O8Sr6Zr in No. 225 | DD-PBE0+SOC | calculated minimum direct band gap 6.431 eV
CuAl2AsS2 in I-4m2 | N12 | calculated minimum direct band gap 1.270 eV
Al2CaSe4 in No. 121 | TASK | calculated minimum direct band gap 3.994 eV
AlBaGaSe4 in No. 125, -1.5% (001) biaxial strain | PBEsol | calculated minimum direct band gap 2.029 eV
CGaLi in No. 216, lattice parameters set to LiAlC values | MS2 | calculated minimum direct band gap 2.207 eV
Sn6STe5 in P-3m1 | LC-ωPBE | calculated minimum direct band gap 3.503 eV
GaMgScSe2Te2 in No. 5, lattice parameters set to MgGaAlSe2Te2 values | HISS | calculated minimum direct band gap 2.615 eV
CdCl3Li in No. 221 | GW (G0W0 from PBE) (remark: doubtful: differences from other cells or methods may come from unequal k-meshes, smearings or other settings) | calculated minimum direct band gap 5.026 eV
ordered MoSSe0.5Te0.5 in No. 8 | HSE06+D3(BJ) | calculated minimum direct band gap 1.768 eV | reciprocal of the direction-averaged inverse hole effective mass 0.712 m0 | G_VRH 54.81 GPa | Young's modulus (Voigt–Reuss–Hill average) 130.6 GPa | Poisson's ratio (Voigt–Reuss–Hill average) 0.191
Sc5Ga3N8 in Immm, on the lattice of Sc5Al3N8 | DD-r2SCANH | calculated minimum direct band gap 1.767 eV
In2MgSSeTe2 in No. 1 | RS-DDH | calculated minimum direct band gap 2.033 eV
AlInMgO4 in No. 160, ε_[0001] = +3%, uniaxial | PBEsol0 | calculated minimum direct band gap 5.038 eV
HfO2 in Pca21, -0.5% uniaxial strain along [100] | optPBE-vdW | calculated minimum direct band gap 4.583 eV; vs observed: unstrained HfO2 (phase not stated): smallest direct gap 5.9 eV
geikielite (MgO3Ti) | WC | calculated minimum direct band gap 3.619 eV; vs observed: band gap 3.7 eV (298 K)
F3MoO3Rb3 in No. 146 | mBJ | calculated minimum direct band gap 4.986 eV
BaO3Sb in No. 148 | rev-vdW-DF2 | calculated minimum direct band gap 1.959 eV; vs observed: BaO3Sb (breathing-distorted cubic perovskite, Fm-3m): smallest direct gap 2.54 eV (powder, 300 K, diffuse reflectance spectroscopy)
GeN3Sr3 in No. 148 | M11 | calculated minimum direct band gap 4.711 eV
AlGa2PSb2 in No. 156, +2% (10-10) biaxial strain | HISS (remark: doubtful) | calculated minimum direct band gap 0.224 eV
Al4S7Sr in No. 15, ε_[010] = +2%, uniaxial | DD-RSH-CAM | calculated minimum direct band gap 4.708 eV
ordered Mg0.25Zn0.75O in No. 139 | HSE06 | calculated minimum direct band gap 4.278 eV; vs observed: Mg0.25Zn0.75O (alloy, wurtzite, P63mc): band gap 3.8 eV (film, 300 K, optical absorption)
HgMoO4 in No. 15 | PBEsol | calculated minimum direct band gap 2.417 eV
HfTiSi2S8 in I-4m2, -1.5% uniaxial strain along [100] | PBE0 | calculated minimum direct band gap 2.787 eV
CdZn4Se4Te in R3m, at 1.5 GPa | r2SCANh+SOC | calculated minimum direct band gap 0.506 eV
cristobalite-type NOP in No. 24, -3% (010) biaxial strain | HSE06 | calculated minimum direct band gap 7.178 eV
S2Sn in No. 227 | B1WC | calculated minimum direct band gap 2.209 eV; vs observed: S2Sn (CdI2 type, P-3m1): smallest direct gap 2.88 eV (single crystal, forbidden direct transitions, optical absorption)
half-Heusler LiNZn | PBEsol | calculated minimum direct band gap 0.681 eV; vs observed: band gap 1.98 eV (photoacoustic spectroscopy)
Al4AsNP2 in No. 25 | HSE06 | calculated minimum direct band gap 1.561 eV
delafossite YCuO2 in R-3m | B1WC | calculated minimum direct band gap 4.092 eV
ordered Rb0.5K0.5Au2P in No. 82 | ωB97X | calculated minimum direct band gap 4.828 eV
AlBGa4N6 in No. 146 | DD-r2SCANH | calculated minimum direct band gap 4.666 eV
ordered BaS0.5Te0.5 in No. 166 | PBEsol0 | calculated minimum direct band gap 3.333 eV
Na3SeO4H in P-43m | LDA | calculated minimum direct band gap 2.357 eV